Simulation summary

Germanium at the silicon position (GeSi) (next to 2 Pd, 4 Pt and 2 Si) in PdPtSi2 (Pmc21, No. 26) (6.25% Ge substitution) was studied in r2SCAN, where its a-axis lattice constant equals 3.556 Å, its b equals 6.043 Å, its lattice parameter c equals 5.598 Å, its mean distance between the dopant and its 8 nearest neighbours equals 2.648 Å and its relative change in volume per atom equals 0.583 %.
Within r2SCAN, Ag3Zn3Al2 (C2/m) is found to have a density of states within about 0.2 eV of the Fermi energy of 0.225 states/eV per atom.
A neutral lanthanum vacancy (VLa) (next to 3 As, 1 S and 2 Te) in As2La4STe (Imma, No. 74) (32-atom simulation cell) was studied in r2SCAN, where its density of states within about 0.4 eV of the Fermi energy equals 0.321 states/eV per atom.
A (001) slab of FeSi-type AlPt (4.9-Å-thick slab) was studied in vdW-DF2, where its E_vac − EF equals 4.7 eV.
Ba4Br5Sb (C2/m, No. 12) was studied in mBEEF (remark: doubtful: it includes the strain energy of another functional's geometry), where its formation energy equals -2.3 eV/atom.
Within r2SCAN, a neutral zinc-on-tin antisite defect (ZnSn) in CuPtSn2Zn3 (P63/mmc, No. 194) (42-atom simulation cell) is found to have a density of states within about 0.4 eV of the Fermi energy of 0.243 states/eV per atom.
Within HSE06+D3(BJ), Pt substituting for Ta (site 1 of 2) in 4Hb-TaS2 (P63/mmc) (1 in 12) is found to have an energy of substitution of 3.0 eV.
BeHgS2 (I-42d) was studied in PBEsol, where its lowest zone-centre optic mode frequency (negative when imaginary) equals 45.05 cm⁻¹.
GaTaO4 (I41md) was studied in HLE16, where its calculated energy gap equals 2.6 eV. When GaTaO4 (P2/c) is measured, the band gap is 4.61 eV (powder, diffuse reflectance).
Within r²SCAN0, Se substituting for P in Al4PAsSb2 (Amm2) (1 in 4) is found to have a calculated largest gap near EF of 1.288 eV and a calculated electronic gap between occupied and empty levels of 0.000 eV.
A (0001) slab of CrMgO3 (R-3, No. 148) (9.1-Å-thick slab) was studied in HSE06 (remark: doubtful), where its E_vac − E_CBM equals 7.2 eV.
AsBr6Fr2Na (Fm-3m, No. 225) was studied in PBEsol, where its formation energy equals -1.3 eV/atom.